How well do first-principles methods describe Mo3Te2Se7Br10 (P-1)?

Volume. Measurements give 30.88 Å³/atom (295 K, diffraction). Calculations give 31.01 Å³/atom with r²SCAN+rVV10.